Within DFT (PBE), V4Ag5 in I4/mmm, no. 139 is found to have a N(E) within ~0.2 eV of EF of 0.656 states/eV per atom.
TiBiCo2O6 in R3 was studied in PET-OMat-S (machine-learned potential), where its lowest zone-center optical phonon frequency (negative if imaginary) equals 115.2 cm⁻¹.
EuCo12B6 in R-3m was studied in PBE+U, where its net magnetic moment μ equals 0.03 μB/atom.
Within DFT (PBE), ZnPb4Se4S4 in R3m, no. 160 is found to have a formation energy of -0.15 eV atom⁻¹.
Mg2SSe in P-4m2, no. 115 was studied in DFT (PBE), where its formation energy equals -1.33 eV atom⁻¹.
Within SevenNet-l3i5 (machine-learned potential), Zn4GeSiO8 in P3m1, no. 156 is found to have a lowest zone-center optical phonon frequency (negative if imaginary) of -31.49 cm⁻¹.
Within DFT (PBE), BeSc2P2S in P-6m2, no. 187 is found to have a volume per atom of 21.3 Å3/atom.
Ba2YGaS5 in Cmc2_1, no. 36 (-1.5% biaxial strain parallel to (010)) was studied in DFT (PBEsol), where its d_max from S to its first coordination shell equals 2.663 angstrom and its perpendicular strain ε⊥ along the (010) normal equals 1.980 %.
PbSi2 in P3m1, no. 156 (same cell size and shape as SnSi2) was studied in DFT (PBEsol), where its mean nearest-neighbor separation equals 2.437 angstrom and its avg. NN distance at the Pb site (4 neighbors) equals 2.715 angstrom.
Within DFT (PBEsol), Nb2TiVO8 in C2/m, no. 12 is found to have a volume per atom of 11.0 Å3/atom.
Experiment gives unstrained PbBr2 (Pnma) an optical gap of 3.93 eV (8 K, two-photon excitation spectroscopy). PbBr2 in P42/mnm (-1% biaxial strain in the (001) plane) was studied in DFT (PBE), where its calculated E_gap equals 2.50 eV.
MgCdZn2S4 in P3m1, no. 156 (P3m1 chemical order, 30% hetero-pairs) was studied in PET-OMat-S (machine-learned potential), where its formation energy equals -0.90 eV atom⁻¹.
Within DFT (PBE), KLiTe2 in P6_3/mmc, no. 194 (P = 2 GPa) is found to have a volume per atom of 32.3 Å3/atom.
Mg4GeBr4 in P-43m, no. 215 was studied in PET-OMat-S (machine-learned potential), where its formation energy equals -0.81 eV atom⁻¹.
Pd2Au2In3Sn in Amm2, no. 38 was studied in DFT (PBEsol) (remark: doubtful: it includes the strain energy of another functional's geometry), where its formation energy equals -0.35 eV atom⁻¹.
In experiments on CaSnO3 (Pm-3m), the volume is 10.97 Å³/atom (diffraction). cubic perovskite calcium metastannate in Pm-3m, no. 221 was studied in DFT (PBE), where its volume per atom equals 13.3 Å3/atom.
Within r2SCAN meta-GGA, a sheet of Hf2Ti2S4TeSe3 (-1.5% uniaxial strain along a shortest lattice vector) is found to have an elastic strain energy of 2.046 meV/atom and a uniaxial stress (tension positive) of -1.082 N/m.
Within r2SCAN meta-GGA, InAl2Sb3 in P3m1, no. 156 is found to have a volume per atom of 31.3 Å3/atom.
In2Cu in Fm-3m, no. 225 was studied in DFT (PBE), where its formation energy equals 0.05 eV atom⁻¹.
Sc2InGaO6 in R3, no. 146 (+1.5% biaxial strain parallel to (0001)) was studied in MACE-MPA-0 (machine-learned potential), where its volume per atom equals 12.0 Å3/atom.
Ti4N4SO in Cm, no. 8 (applied [001]–[010] shear of +2.25%) was studied in DFT (PBE), where its calculated minimum direct energy gap equals 2.108 eV.
Within BLYP, MgMn2Se3 in Cmcm is found to have a net magnetic moment μ of 0.00 μB/atom.
Within PBE0@PBE, an atomically thin sheet of indium(II) telluride is found to have a calculated minimum direct energy gap of 2.642 eV.
Within HSE06 hybrid DFT, a sheet of MoSeTe is found to have a calculated E_gap of 1.91 eV.
Within DFT (PBE), L12 Fe3Ni is found to have a net magnetic moment μ of 1.66 μB/atom.
Within rev-vdW-DF2, Ge2TiSbTe5 in P3m1, no. 156 (uniaxial [11-20] strain of -3%) is found to have a lattice parameter a of 4.138 angstrom, a cell parameter along the c axis of 17.23 angstrom, a ρ of 6.312 g/cm³, a mean nearest-neighbor separation of 2.862 angstrom, a shortest Te nearest-neighbour distance of 2.819 angstrom and a d_max from Te to its first coordination shell of 3.137 angstrom.
Cd5SeTe4 in I-4, no. 82 (uniaxial [110] strain of +4.5%) was studied in r2SCAN meta-GGA, where its electron effective mass equals 0.09 mₑ.
Within DFT (PBEsol), an atomically thin sheet of InGa5Te5Se (+2.25% in-plane biaxial strain) (remark: doubtful) is found to have an ionization potential (IP) of 5.34 eV.
Within MACE-MPA-0+D3(BJ) (machine-learned potential), MgTaNbO6 in P42nm (+1.5% biaxial strain in the (001) plane) is found to have a volume per atom of 11.9 Å3/atom.
In experiments on Ni (Fm-3m), the saturation moment per atom is 0.6 μB (bulk value). Ni in I4/mmm was studied in DFT-LDA, where its net magnetic moment μ equals 0.00 μB/atom.
Within r2SCAN meta-GGA, NaFeNbO4 in P4_322, no. 95 is found to have a maximum site-projected spin moment of 3.620 Bohr magnetons.
An atomically thin sheet of GeSb2S4 (-0.5% in-plane biaxial strain) was studied in r2SCAN meta-GGA (remark: doubtful), where its E_vac − E_CBM equals 4.67 eV.